First-principles data

Po3P2 in R-3m by DFT-LDA => computed bandgap energy 0.00 eV
CMn2 in C2/m, parallel magnetic moments by MGGAC => D(E) averaged from about 0.4 eV below to about 0.4 eV above EF 0.518 states/eV per atom, spin polarisation of the electronic states near the Fermi level -8.88 %, highest spin magnetic moment among all atomic sites 2.607 Bohr magnetons
ZnAc2O4 in I4/mmm, -0.5% biaxial strain in the (001) plane by GGA-PBEsol => mh* (harmonic average over directions) 0.678 m_0, total energy per atom referenced to zero strain 0.654 meV per atom, mean biaxial stress (tension positive) -1.269 GPa
InSb in Pmna by N12 => average volume per atom 26.9 Å³ per atom; vs measured: InSb (F-43m): volume = 33.85 Å³/atom (diffraction)
CdGa3 in Cmmm, +1% uniaxial strain parallel to [010] by r²SCAN => average volume per atom 19.1 Å³ per atom
Sr4Hf3RuO12 in P4/mmm by r²SCAN => net magnetization 0.11 μ_B/atom
Ag2Cu2AlInGa2Se4Te4 in C2 by r²SCAN => cell parameter a 8.560 angstrom, b-axis length 11.83 angstrom, c-axis lattice parameter 8.470 angstrom, ρ 5.616 g/cc, mean nearest-neighbour (NN) spacing 2.519 angstrom, angle between the a and c axes of the conventional cell 90.66 deg
CdHg4Se2Te3 in C2/m, at 1.5 GPa by rSCAN => D(E) averaged from about 0.2 eV below to about 0.2 eV above EF 0.426 states/eV per atom
Sc4CuO7 in C2/m by DFT-LDA (remark: doubtful: it includes the strain energy of another functional's geometry) => E_f -3.26 eV/atom
Sn3Pb4Si3 in Imm2 by vdW-DF2 => D(E) averaged from about 0.2 eV below to about 0.2 eV above EF 0.202 states/eV per atom
Ba3Zn2Ge2 in Immm by r²SCAN => bulk modulus K 34 GPa
Y2Ni3MnGe4 in P-4m2 by DFT-LDA => D(E) averaged from about 0.2 eV below to about 0.2 eV above EF 0.582 states/eV per atom, spin polarisation of the electronic states near the Fermi level 2.55 %, highest spin magnetic moment among all atomic sites 1.993 Bohr magnetons